DFT results

[DFT-r2SCAN] Ti5Co8Ir2In5 (I4/m): bulk modulus K = 160 GPa
[r2SCAN+rVV10] InSn3Sb (Imma, #74): bulk modulus K = 43 GPa
[DFT-r2SCAN] HfMn4P2 (P42/mnm): bulk modulus K = 128 GPa
[r2SCAN+U] Fe7(BF4)2F19 (R-3): bulk modulus K = 44 GPa
[DFT-r2SCAN] Mg2Sb2O7 (P-1, #2): bulk modulus K = 148 GPa
[r2SCAN+rVV10] SbAs3Te6 (P2_1/m, #11): bulk modulus K = 25 GPa
[DFT-r2SCAN] Ti4Mo (I4/m, #87): bulk modulus K = 121 GPa
[DFT-r2SCAN] YMn2Fe3 (P6mm): bulk modulus K = 80 GPa
[r2SCAN+rVV10] ordered Ta0.5Nb0.5S2 (Pmma, #51): bulk modulus K = 52 GPa
[r2SCAN+U] Ni3InIO8 (P-1, #2): bulk modulus K = 76 GPa
[DFT-r2SCAN] MnMoN2 (R3m, #160): bulk modulus K = 256 GPa
[DFT-r2SCAN] Pd8Pb (I4/mmm, #139): bulk modulus K = 168 GPa
[DFT-r2SCAN] HfTi7MnB18 (P6mm, #183): bulk modulus K = 254 GPa
[DFT-r2SCAN] VMnCoGa (F-43m, #216): bulk modulus K = 89 GPa
[DFT-r2SCAN] YCoGe (P4/nmm, #129): bulk modulus K = 89 GPa
[DFT-r2SCAN] Ni2VSi (P6_3/mmc, #194): bulk modulus K = 193 GPa
[DFT-r2SCAN] MoSi (P2_13, #198): bulk modulus K = 224 GPa
[DFT-r2SCAN] manganese arsenide (MnAs) (P4/nmm, #129): bulk modulus K = 24 GPa; vs measured: MnAs (P63/mmc): bulk modulus = 28.8 GPa (single crystal, Reuss value from compliances measured by Dörfler and Bärner)
[DFT-r2SCAN] AgMg2Ga2NOF12 (Cm, #8): bulk modulus K = 58 GPa
[DFT-r2SCAN] LiMn2Hg (Fm-3m, #225): bulk modulus K = 69 GPa
[DFT-r2SCAN] K2Mg2TeO6 (C2/m, #12): bulk modulus K = 82 GPa
[DFT-r2SCAN] Ba2ReO3N (Cmcm): bulk modulus K = 128 GPa
[r2SCAN+rVV10] HgReCl6 (R-3, #148): bulk modulus K = 36 GPa
[DFT-PBEsol] Co6Ni5Zn (P4/mmm, #123): bulk modulus K = 225 GPa
[DFT-r2SCAN] TaFe2 (Fd-3m): bulk modulus K = 199 GPa
[r2SCAN+rVV10] CrSBr (P-3m1): bulk modulus K = 35 GPa; vs measured: CrSBr (Pmmn): bulk modulus = 17.1 GPa (with a fitted pressure derivative of 12.6, at room temperature, by x-ray diffraction under pressure, on a powder)
[DFT-r2SCAN] Ti2B2O7 (C2/m, #12): bulk modulus K = 243 GPa
[r2SCAN+rVV10] MgV4Pd2 (I4/mmm, #139): bulk modulus K = 144 GPa
[DFT-r2SCAN] Mn2BiSb (Pnma, #62): bulk modulus K = 50 GPa
[r2SCAN+U] Y8Cu4MnFe3O20 (Pm, #6): bulk modulus K = 143 GPa
[DFT-r2SCAN] IrBiSb (P2_1/c, #14): bulk modulus K = 115 GPa
[DFT-r2SCAN] Ce2Co12P7 (P-6, #174): bulk modulus K = 203 GPa